| compound | symmetry | case | functional | remark | result | experiment |
|---|---|---|---|---|---|---|
| Sc2GaAlN4 | P4/mmm | -2.4% biaxial strain in the (001) plane | rev-vdW-DF2 | - | calculated smallest direct gap 0.674 eV | - |
| CoC<sub>2</sub>N<sub>2</sub>S<sub>2</sub> | C2/m | pressurized to 2 GPa | DFT-LDA | - | largest spin moment on one atom 0.562 μB | CoC2N2S2 (C2/m) at ambient pressure: ordered moment 3.018 μB (for Co, 1.5 K, powder neutron diffraction) |
| NaBiO<sub>2</sub> | C2/c | - | GGA-PBEsol | doubtful | lattice constant a 7.233 Å; lattice constant b 7.114 Å; mean distance to the nearest neighbour 2.201 Å | a = 7.392, b = 7.255, c = 5.882 Å (diffraction, on the paper's own axes) |
| KSrHgSb | F-43m | - | GGA-PBEsol | doubtful | mean electron mass 0.19 m_e | - |
| Mg<sub>2</sub>Zn<sub>2</sub>S<sub>3</sub>O | Cm | - | GGA-PBEsol | - | mean electronic relative permittivity 5.145; long-wavelength refractive index (mean over directions) 2.268 | - |
| Rh<sub>5</sub>Pt | Cmmm | - | GGA-PBEsol | - | energy of formation -0.02 eV/atom | - |
| Cr<sub>2</sub>SiMoC<sub>4</sub> | P3m1 | in the unit cell of Ti<sub>2</sub>SiMoC<sub>4</sub> | LAK | - | density of states within about 0.2 eV of the Fermi level 0.298 states/eV per atom; spin polarisation near the Fermi level 8.79 %; largest spin moment on one atom 2.617 μB | - |
| CsIrTe<sub>2</sub> | R-3m | - | GGA-PBEsol | doubtful | mean electronic relative permittivity 13.48; long-wavelength refractive index (mean over directions) 3.671 | - |
| Ga<sub>2</sub>AlP<sub>2</sub>Sb | P3m1 | pressurized to 3 GPa | HSEsol | - | calculated smallest direct gap 0.593 eV | - |
| Pt<sub>3</sub>Te<sub>2</sub> | R32 | - | GGA-PBEsol | - | volume 20.8 Å³/atom | - |
| NaBiSSe | R3m | - | GGA-PBEsol | - | static permittivity 38.4 | - |
| rocksaline MgMoN<sub>2</sub> | - | - | HSE | - | volume 9.5 Å³/atom | volume 9.68 Å³/atom (298 K, diffraction) |
| MnRuNiAl | F-43m | +2.25% uniaxial strain along [001] | GGA-PBEsol | without LO-TO splitting | top optical phonon 328 cm-1 | - |
| ordered GaTe<sub>0.5</sub>Se<sub>0.5</sub> | P4mm | - | optB88-vdW | - | calculated band gap 0.00 eV | GaTe0.5Se0.5 (alloy, monoclinic, C2/m): band gap 1.8 eV (nanostructure, photoluminescence) |
| InAl2Sn | Fm-3m | - | HSE | - | volume 22.2 Å³/atom | - |
| MnRhPtAl | F-43m | - | MACE-MPA-0 (machine-learned potential) | - | volume 14.3 Å³/atom | - |